compound, symmetry, case, method, remark, result, observed
NaBiCl4, #12, "two-dimensional (2D) nanosheet, 2 layers thick", HSEsol, -, theoretical band gap E_g 3.6 eV, -
ordered Mg0.5Hg0.5F2, #65, "neutral missing F atom (2-fold site), in-plane biaxial strain of -0.8%, (100)-oriented ({110} in the tetragonal setting), supercell size 24 atoms", DFT (PBE), -, mean outward relaxation of the nearest neighbours around the defect 0.200 Å; maximum atomic displacement in the host lattice 0.866 Å, -
ordered AlTe0.5S0.5, -, two-dimensional (2D) nanosheet, optB86b-vdW, doubtful, electron affinity (EA) 3.9 eV, -
TaNbMo2P4, Amm2, -, vdW-DF-cx, -, electronic DOS in a window of about ±0.4 eV centered on the Fermi energy 0.431 states/eV per atom, -
ZnAgZr4, #65, -, DFT (PBE), -, avg. distance from Ag to its 12 NNs 3.078 Å, -
InZnSiN3, Cc, -, r2SCAN meta-GGA, -, conduction-band effective mass 0.25 m_0, -
ordered Cd0.5Hg0.5Br2, #12, "two-dimensional (2D) nanosheet, 1L", PBE+D3(BJ), doubtful, orientationally averaged effective hole mass (harmonic average) 0.868 m_0, -
AgCoNiAl3, #156, "(11-20) surface plane, thickness t = 8.4 Å", DFT (PBE), -, surface energy 1.3 J m-2, -
ordered Ge1.5Si1.5N4, #166, "In dopant on a Si site, 1-in-6 replacement", DFT (PBEsol), -, cell parameter a 5.721 Å; unit-cell edge length c 14.07 Å; average bond length at the dopant site (6 nearest neighbors) 2.117 Å; lattice volume change on a per-atom basis 4.725 %, -
rock-salt YAs, -, -, SevenNet-l3i5 (machine-learned potential), -, E_f -1.6 eV per atom, "formation enthalpy -324 kJ/mol, or -1.68 eV/atom (298 K, thermochemical tables)"
ordered PtGe0.5Si0.5, #31, "(100) surface plane, thickness t = 5.5 Å", PET-OMAD-S (machine-learned potential), -, surface energy 1.5 J m-2, -
GeSb2S2Te2, #160, "two-dimensional (2D) nanosheet, 1L", rev-vdW-DF2, doubtful, ionization potential 4.6 eV, -
Mg2CdO3, P-3m1, -, HSEsol, -, theoretical min. direct gap 3.937 eV, -
Ta3Ga2, #127, "Pb dopant on a Ga site, 1-in-12 replacement", DFT (PBE), doubtful, substitutional energy 2.7 eV, -
NbW4, #139, -, DFT (PBEsol), -, cell volume per atom 16 Å³/atom, -
WIrO4, #65, -, PET-MAD-S 1.6 (machine-learned potential), -, G_Hill 93.28 GPa; isotropic Young's modulus in the Voigt–Reuss–Hill (VRH) scheme 249.7 GPa, -
antifluorite Mg2Ge, Fm-3m, "(311) surface, 13.4 Å film", DFT (PBEsol), -, vacuum work function 3.9 eV, -
TaW2S6, -, two-dimensional (2D) nanosheet, PET-MAD-S 1.6 (machine-learned potential), doubtful: the cell and its end members may not have kept one structure, ΔE_mix vs. isostructural 2D WS2 and 2D TaS2 -15.05 meV atom⁻¹, -
HfZr3CN3, #160, "S dopant on a N site (site 2 of 3), 1-in-12 replacement", r2SCAN meta-GGA, -, cell parameter a 3.278 Å; unit-cell edge length c 32.39 Å; average bond length at the dopant site (6 nearest neighbors) 2.507 Å; lattice volume change on a per-atom basis 3.018 %, -
marcasite-type FeSe2, Pnnm, "(100) surface, 21.2 Å film", r2SCAN meta-GGA, -, surface energy 1.7 J m-2, -
ordered Sn0.5Ge0.25Si0.25, #25, -, PBE+D3(BJ), -, electronic DOS in a window of about ±0.4 eV centered on the Fermi energy 0.100 states/eV per atom; G_Hill 32.10 GPa; isotropic Young's modulus in the Voigt–Reuss–Hill (VRH) scheme 78.83 GPa, -
Mg5Zn2O7, C2/m, -, DFT (PBEsol), -, cell volume per atom 9 Å³/atom, -
InAl2Sb3, #156, "(11-20) surface plane, thickness t = 4.5 Å", PBE0@PBE, -, ionization potential 5.7 eV, -
Al5PAs3Sb, R3m, "neutral Al vacancy (next to 4 As), 40-atom cell, from the pure elements", PET-OMat-S (machine-learned potential), -, formation energy 3.4 eV, -
SnGe2SiO8, #35, -, r2SCAN meta-GGA, -, E_f -2.0 eV per atom, -
cuprite Cu2O, -, "(111) surface plane, thickness t = 12.1 Å", HSEsol, -, electron affinity (EA) 3.9 eV, "Cu2O (cuprite, Pn-3m): electron affinity 3.1 eV (300 K, approximate)"
B2CTe, #156, "two-dimensional (2D) nanosheet, 1L", rev-vdW-DF2, doubtful, vacuum work function 3.2 eV, -
InGaAlP3, #156, "(11-20) surface plane, thickness t = 6.0 Å", DFT-LDA, doubtful: it includes the strain energy of another functional's geometry, surface energy 1.0 J m-2, -
WMoSe4, Pmmn, "sheet, 2 layers", GLLB-SC, -, orientationally averaged effective hole mass (harmonic average) 1.252 m_0, -
CaHfIrZn, #216, -, PET-MAD-S 1.6 (machine-learned potential), -, lowest zone-centre optic mode frequency (negative when imaginary) 75.12 cm⁻¹, -
Cd3HgTe3S, #8, -, Stillinger-Weber (force field), -, G_Hill 21.03 GPa; isotropic Young's modulus in the Voigt–Reuss–Hill (VRH) scheme 54.82 GPa; frequency of the highest optical mode at Γ in the computed cell 336.0 cm⁻¹; mixing energy relative to Cd3HgTe4 and Cd3HgS4 in the Cm structure 29.06 meV atom⁻¹; ν_H 0.303; longitudinal wave velocity of the polycrystalline aggregate 3.444 km s⁻¹, -
HfPt3Se4Te4, P3m1, "sheet, 1 layer", rev-vdW-DF2, -, conduction-band effective mass 0.21 m_0, -